Simulation summary

* MgZnSeS (P3m1): HSE06 calculated minimum vertical gap between the valence and conduction bands 3.13 eV, calculated band gap with SOC 3.00 eV
* Sb5Se5S2(10-1) slab (C2/m): r2SCAN surface energy 0.06 J m⁻²
* lanthanum bismuth oxide La4Bi2O (I4/mmm): r2SCAN mass density 7.78 g/cm3, signed distance to the hull of all other phases (positive above) 87 meV per atom, cohesive energy (E_coh) 4.89 eV per atom, Fermi-level density of states 0.60 per eV per atom
* yttrium uranium oxide Y3U2O10 (C2/m): r2SCAN mass density 7.95 g/cm3, signed distance to the hull of all other phases (positive above) 2 meV per atom, cohesive energy (E_coh) 7.20 eV per atom
* Sr2CaRh intermetallic (Pnma): r2SCAN ⟨γ⟩_Wulff 0.51 J m⁻², relative area of the most exposed facet family in the Wulff construction 24.5 %, flatness of the Wulff polyhedron 1.11, elongation of the Wulff shape 1.13, sphericity of the Wulff shape 0.95, nanoparticle formation energy (size 5 nm) -0.078 eV per atom
* MgZn3Se4 (P-43m): DD-RSH-CAM with spin-orbit coupling calculated DD-RSH-CAM minimum direct gap minus fundamental gap 0.00 eV
* Ti2Co5BeB2 (P4/mbm): r2SCAN maximum local magnetic moment 0.55 Bohr magnetons, saturation magnetisation μ_0M_s 0.00 T, absolute value of the spin polarization at EF 0.00 %, energy change from FM to the most stable non-FM ordering -9 meV per magnetic atom
* NbZnAl2 intermetallic (P4/mmm): r2SCAN atomic volume 15.3 Å3/atom
* niobium tungsten boride Nb2WB2 (P4/mbm), (301) surface: r2SCAN surface energy 3.54 J m⁻²
* chalcopyrite ZnGeAs2 (I-42d): r2SCAN mass density 5.31 g/cm3, cohesive energy (E_coh) 3.00 eV per atom; vs measured: density 5.32 g/cm³ (chalcopyrite)
* potassium copper niobium selenide K2CuNbSe4 (Fddd): r²SCANh net magnetic moment μ 0.00 Bohr magnetons per atom
* barium niobium oxide Ba3Nb4O12 (P4/mmm): HSE06 atomic volume 13.8 Å3/atom
* Ba2SiTe4 (P21/m): G₀W₀@r²SCAN calculated Eg^G₀W₀ 2.32 eV
* Hf4C3N (R-3m): PBEsol atomic volume 12.1 Å3/atom
* cesium tin telluride Cs2SnTe4 (Pnma), (101) surface: the study of adsorption in HSE06 (starting from r²SCAN+rVV10's structures) (remark: at this coverage) Ead of H using HSE06 0.74 eV
* Mn24Si8O32ClF15 (P1): r²SCAN+U E_form -2.64 eV per atom
* MnCo5Ga6 intermetallic (Immm), (011) surface: r2SCAN work function φ 3.89 eV
* Ba11Sr4LuO16 (I4/mmm): r²SCAN0 mass density 6.14 g/cm3, signed distance to the hull of all other phases (positive above) 71 meV per atom
* ordered InTe0.5Se0.5 (P-6m2), start: HSE06: G₀W₀@HSE06 with spin-orbit coupling calculated E_gap 0.95 eV
* Mg3ZnTe4 (P-43m): the Wannier-Mott model (on r²SCAN's masses and permittivity) (remark: by the Wannier-Mott model) calculated exciton binding energy included in the optical gap 0.06 eV
* ThFe2SiC (Cmcm), spin-unpolarized: r²SCAN+rVV10 E_form -0.34 eV per atom
* SrNb2O4 (Pbcm): r2SCAN atomic volume 13.4 Å3/atom
* SrTeO3 (P21/c): HSE06 calculated minimum vertical gap between the valence and conduction bands 5.22 eV, mass density 5.02 g/cm3, signed distance to the hull of all other phases (positive above) -16 meV per atom; vs measured: SrTeO3 (phase not stated): density 4.82 g/cm³
* calcium zirconate (CaZrO3) (R-3): r2SCAN atomic volume 13.7 Å3/atom; vs measured: CaZrO3 (Pm-3m): volume 12.99 Å³/atom (diffraction)
* Ca3HgFe12Ti16O48 (R3): r²SCAN+U mass density 5.01 g/cm3, signed distance to the hull of all other phases (positive above) 58 meV per atom
* orthorhombic iridium monosilicide(011) slab: RPA, on RPBE's structures adsorption energy of CO in the random phase approximation -1.03 eV
* Al24RuB7N32 (P1): HSE06 calculated E_gap 2.35 eV
* rubidium calcium chloride Rb4CaCl6 (R-3c): r²SCAN+rVV10 calculated E_gap 5.66 eV
* Sb7(AsF6)F34 (P-1), (-111) surface: r²SCAN+rVV10 surface energy 0.14 J m⁻²
* Ag2CdGeTe2Se2 (C2): the study of doping limits (r²SCAN, against HSE06's band edges) depth of the n-type pinning level below the bottom of the conduction band 0.06 eV, EF − EV at the p-type doping limit 0.21 eV
* Ca2Sn2O5Cl2 (I4/mmm): r²SCAN+rVV10 mass density 4.28 g/cm3, signed distance to the hull of all other phases (positive above) 80 meV per atom, cohesive energy (E_coh) 4.93 eV per atom
* strontium magnesium silicide SrMg5Si2 (Immm): r²SCAN+rVV10 E_form -0.23 eV per atom